DFT results

We ran PET-MAD-S 1.6 (machine-learned potential) on K2NiF4-type Ba2ZrO4 and found that its atomic volume is 16.9 Å³/atom. Experimentally, Ba2ZrO4 (I4/mmm) has a volume of 17.16 Å³/atom (diffraction). We ran r²SCAN on MgIn2GeN4 (I-42m) (remark: without LO-TO splitting) and found that its highest-frequency Γ mode without LO–TO splitting is 694 cm⁻¹.